Computed values

Ti2Ga (P6_3/mmc), (11-20) face, t_film = 9.0 Å by DFT (PBEsol) → average nearest-neighbor distance 2.625 angstrom, separation of the film's two opposite outermost atomic planes 6.869 angstrom, minimum interatomic distance 2.571 angstrom
Cd2ZnTe3 (P3m1), (11-20) face, t_film = 4.6 Å by DFT (PBE) → average nearest-neighbor distance 2.700 angstrom, separation of the film's two opposite outermost atomic planes 2.954 angstrom, minimum interatomic distance 2.601 angstrom
TaMoCo6 (P-6m2) by DFT (PBEsol) → DOS near E_F (about ±0.4 eV) 0.951 states/eV per atom
NiCu3 (R-3m), (11-20) face, t_film = 5.0 Å by DFT (PBEsol) → WF 4.52 eV
IrMoO5 (Amm2), (010) face, t_film = 9.8 Å by r2SCAN meta-GGA → DOS near E_F (about ±0.2 eV) 0.297 states/eV per atom
Ga3PAs2 (Imm2) by revPBE+D3(BJ) (remark: doubtful: it includes the strain energy of another functional's geometry) → enthalpy of formation -0.30 eV atom⁻¹
3R-tungsten disulfide, Cr replacing W, 1 out of 16 by HSE06 hybrid DFT (remark: doubtful) → calculated widest gap in the density of states around E_F 1.227 eV, calculated HOMO-LUMO gap 1.227 eV [measured: undoped WS2 (3R, R3m): optical gap = 2.07 eV]
YScAl2N4 (Pmmm) by DFT (PBE) (remark: doubtful: it includes the strain energy of another functional's geometry) → mixing energy relative to YSc3N4 and YAl3N4 in the Pmmm structure 140.8 meV per atom
Pd8GeSi7 (Pm) by PET-MAD-S 1.6 (machine-learned potential) → atomic volume 14.9 Å³/atom
AsP, (11-20) slab, about 9 Å thick, with antimony in place of the outermost arsenic by DFT (PBEsol) → WF 4.42 eV
Hf2Zr2C3N (R-3m), (11-20) face, t_film = 8.2 Å by DFT (PBEsol) → surface energy 3.52 J m⁻²
HfZrO4 (Pc) by MACE-MPA-0+D3(BJ) (machine-learned potential) → atomic volume 11.3 Å³/atom
4H-silicon carbide, neutral C monovacancy (site 1 of 2), in the carbon-rich limit, using a cell of 32 atoms by revPBE+D3(BJ) (remark: doubtful: it includes the strain energy of another functional's geometry) → E_form 4.50 eV
LiSc (P4/nmm), (100) face, t_film = 8.0 Å by DFT (PBEsol) → WF 3.01 eV
cadmium stannate (Cd2SnO4) (Pbam), (010) face, t_film = 10.1 Å by PBE+D3 → IP 5.89 eV
CsCaBr3 (P63/mmc), (10-10) surface, 13.4 Å film by PBE0@PBE → electron affinity 0.76 eV
Ag2GaAlO4 (P-3m1), Zn replacing Al, 1 out of 4 by PET-OMat-S (machine-learned potential) → substitutional energy 4.92 eV
Al5PAs4 (I-4), neutral As-on-Al antisite defect (next to 3 As and 1 P), supercell size: 30 atoms by DFT (PBEsol) → average outward displacement of the defect's nearest neighbors 0.131 angstrom, max. displacement of host atoms 0.147 angstrom
TaVP2 (Imm2) by PET-OMat-S (machine-learned potential) → frequency of the lowest Γ-point optical mode (negative values denote imaginary frequencies) 172.8 cm⁻¹
MgO (Fm-3m), (110) surface, 14.9 Å film by PBE0@PBE → electron affinity 1.88 eV [measured: MgO (Fm-3m): electron affinity = 1 eV]
sphalerite-type cadmium selenide, (110) face, t_film = 6.6 Å by PET-MAD-S 1.6 (machine-learned potential) → surface energy 0.40 J m⁻²
HfSeTe, Nb substituting for Hf in a sheet, 25% Nb by DFT (PBE) → DOS near E_F (about ±0.4 eV) 0.360 states/eV per atom
CsK3 (Fm-3m) by DFT (PBEsol) → DOS near E_F (about ±0.4 eV) 0.869 states/eV per atom, enthalpy of mixing ΔH_mix with respect to pure Im-3m cesium and Im-3m potassium 6.930 meV per atom
pilsenite (Bi4Te3) (R-3m), neutral Te monovacancy (3-fold site), in the tellurium-rich limit, using a cell of 28 atoms by DFT-LDA (remark: doubtful: it includes the strain energy of another functional's geometry) → E_form 1.91 eV
WMo3 (P4/mmm), (110) face, t_film = 6.7 Å by PET-OMAD-S (machine-learned potential) → surface energy 3.20 J m⁻²
titanium dioxide(B), (110) face, t_film = 10.7 Å by DFT (PBEsol) → surface energy 0.70 J m⁻² [measured: TiO2 (rutile, P42/mnm): mean surface energy = 2.2 J/m² (calorimetry)]
PZT 50/50 (Pb2ZrTiO6) (P4mm) by PBE+U → atomic volume 14.3 Å³/atom
Na3LiI4 (Pm-3m) by DFT (PBEsol) → crystal density 3.879 g/cm^3, average nearest-neighbor distance 3.149 angstrom, lattice parameter a 6.298 angstrom, average distance from Na to its 6 nearest neighbors 3.149 angstrom, average distance from Li to its 6 nearest neighbors 3.149 angstrom
MgZnO2 (P3m1), (11-20) face, t_film = 6.5 Å by HSE06 hybrid DFT → calculated minimum direct energy gap 3.868 eV [measured: MgZnO2 (alloy, P63mc): band gap = 4.5 eV (film)]
CdZn2SSe2 (Cm), (010) face, t_film = 6.1 Å by DFT (PBE) → electron affinity 3.95 eV
TiSSe (P3m1), nanosheet, layer count 1 by PBE+D3(BJ) → cleaving energy 0.53 J m⁻²
scheelite-type lead molybdate by DFT (PBEsol) → crystal density 6.917 g/cm^3, average nearest-neighbor distance 1.915 angstrom, lattice parameter a 5.429 angstrom, unit-cell edge length c 11.96 angstrom, average distance from Mo to its 4 nearest neighbors 1.780 angstrom [measured: density = 6.92 g/cm³ (293 K), a = 5.44, c = 12.11 Å (wulfenite)]